DFT results

Calculations on C8H4Cl2O2 in C2/c with r2SCAN+D3(BJ) yield a calculated direct band gap of 4.169 eV.

With AM05, we obtain for Au2Ge in Fm-3m a density of states N(E) averaged over approximately EF ± 0.2 eV of 0.390 states/eV per atom and an average electron speed at the Fermi level of 10.42 10⁵ m/s.

Calculations on CaMnF6 in R-3 with HSE06 (remark: doubtful: it relaxed to a cell whose proportions differ from the given one's by over 8%) yield a highest spin magnetic moment among all atomic sites of 2.866 μ_B.

Calculations on ordered Ti0.8Zr0.2S2 in P-3m1 with LDA yield a calculated Eg of 0.0 eV.

Calculations on Pd4AuCuSn2 in Pmmm (-4.5% (001) biaxial strain, out-of-plane dimension fixed) with PBEsol yield a density of states N(E) averaged over approximately EF ± 0.2 eV of 0.518 states/eV per atom, an E_strain of 83.25 meV atom⁻¹ and an average in-plane stress (σxx + σyy)/2 (tensile > 0) of -21.38 GPa.

Calculations on BaRhO6I in P312 with r2SCAN (remark: doubtful: two programs disagree under PBEsol) yield a heat of formation of -1.4 eV atom⁻¹.

With PBEsol, we obtain for C15 HfW2 in Fd-3m a volume of 18 Å3/atom. Experiment gives it a volume of 18.23 Å³/atom (diffraction).

With HSE06, we obtain for Ca5B3O9F in Cm a calculated Eg of 6.0 eV.

Calculations on ScIrCoSi in F-43m with PBEsol yield a heat of formation of -0.7 eV atom⁻¹.

Calculations on 2H-CuCrO2 with HSE06 yield a calculated Eg of 3.1 eV. In experiments on CuCrO2 (R-3m), the band gap is 3.2 eV.

With HSE06, we obtain for Y3Ru2Pb in P4/mmm a volume of 22 Å3/atom.

Calculations on ordered GeSe0.5S1.5 in Pmc2_1 with r2SCAN yield a density of states N(E) averaged over approximately EF ± 0.4 eV of 0.066 states/eV per atom.

With r2SCAN, we obtain for Al2Ga2NAs3 in P3m1 a calculated Eg of 0.0 eV.

Calculations on Ni3Co4Al in P4/mmm (on the lattice of Ti3Co4Al) with LDA (VWN) yield a magnetic moment of 1.0 μB/atom.

With r2SCAN+rVV10, we obtain for Ta4OsFe3 in P4/mmm a heat of formation of -0.2 eV atom⁻¹.

With PBEsol+DMFT, we obtain for MnFe2Zn3 in Cmmm a largest screened d-shell local moment in the paramagnetic phase of 2.984 μ_B and a highest instantaneous on-site magnetic moment of the d electrons of 3.236 μ_B.